Computed values

compound & symmetry & system & experimental value & method & remark & result \\
\hline
ordered In$_{0.2}$Al$_{0.4}$Ga$_{0.4}$Sb & Cm, #8 & ordered, space group Cm & - & HSE & - & energy per atom referenced to the Imm2 atomic arrangement -0.507 meV/atom \\
AuS (gold monosulfide) & P2$_{1}$/c, #14 & - & - & MACE-MPA-0 (machine-learned potential) & doubtful: it includes the strain energy of another functional's geometry & formation energy 0.02 eV/atom \\
ordered Mg$_{0.2}$Zn$_{0.8}$S$_{0.2}$Te$_{0.8}$ & I$\bar{4}$m2, #119 & +3% [110] uniaxial strain & - & HSE & - & atomic volume 28.1 Å³ per atom \\
Co$_{2}$Ga$_{2}$Ge & P$\bar{3}$m1, #164 & +2% (0001) biaxial strain, out-of-plane dimension fixed & - & GGA-PBEsol & - & calculated band gap E$_{g}$ 0.00 eV \\
Ag$_{10}$Au$_{2}$In$_{3}$Sn & Pmmm, #47 & - & - & MACE-MPA-0 (machine-learned potential) & - & frequency of the lowest Γ-point optical mode (negative values denote imaginary frequencies) 39.78 cm^-1 \\
Au$_{2}$Mg & P6$_{3}$/mmc, #194 & - & - & GGA-PBEsol & - & atomic volume 17.1 Å³ per atom \\
W$_{3}$Pt & Pm$\bar{3}$n, #223 & - & - & PET-OMat-S (machine-learned potential) & - & atomic volume 16.0 Å³ per atom \\
Mg$_{2}$Pb$_{2}$SnSe$_{5}$ & I4/mmm, #139 & at p = 2 GPa & - & r²SCAN & - & cell length a 4.157 Å; c lattice constant 28.95 Å; mass per unit volume 6.486 g/cc; mean nearest-neighbor separation 2.760 Å; d$_{min}$(Sn–first shell) 2.833 Å; longest Sn–neighbour distance in the first coordination sphere 2.939 Å \\
GeSn$_{8}$C & R3m, #160 & - & - & BEEF-vdW & - & density of electronic states g(E) within roughly 0.2 eV on either side of the Fermi level 0.220 states/eV per atom \\
WAu$_{5}$ & P$\bar{6}$2m, #189 & (0001) biaxial strain, ε = +1.2% & - & r²SCAN & - & out-of-plane strain ε$_{⊥}$ for the (0001) orientation -1.170 % \\
Cd$_{2}$BiPSe$_{6}$ & Cmc2$_{1}$, #36 & - & - & GGA-PBEsol & - & mass per unit volume 5.756 g/cc; mean nearest-neighbor separation 2.460 Å; cell length a 11.13 Å; b-axis length 13.70 Å; c lattice constant 7.101 Å; average Se-site bond length (first coordination sphere) 2.612 Å \\
SnPbAs$_{2}$ & R3m, #160 & - & - & RPA@r2SCAN & doubtful: it includes the strain energy of another functional's geometry & formation energy 0.10 eV/atom \\
ordered Zr$_{0.5}$Ti$_{0.5}$PdSi$_{2}$ & Pm, #6 & (001) biaxial strain, ε = +0.75% & - & GGA-PBEsol & - & density of electronic states g(E) within roughly 0.2 eV on either side of the Fermi level 0.408 states/eV per atom; strain energy per atom 0.917 meV/atom; average in-plane stress (tensile positive) 1.331 GPa \\
ordered Cd$_{2}$Sn$_{0.5}$Si$_{0.5}$O$_{4}$ & P2/m, #10 & - & - & GGA-PBEsol & doubtful & m$_{h}$* (harmonic average over directions) 4.883 m0 \\
UGeS & I4/mmm, #139 & - & UGeS (P4/nmm): ordered moment = 1.26 μB (for U, 4 K, neutron powder diffraction) & r²SCAN & - & density of electronic states g(E) within roughly 0.2 eV on either side of the Fermi level 1.015 states/eV per atom; spin polarisation near the Fermi level 85.39 %; maximum local spin moment 2.151 μB \\
FeCo$_{4}$Ga$_{3}$ & P4/mmm, #123 & - & - & GGA-PBEsol & - & cell length a 2.839 Å; c lattice constant 11.29 Å; mass per unit volume 9.140 g/cc; mean nearest-neighbor separation 2.446 Å \\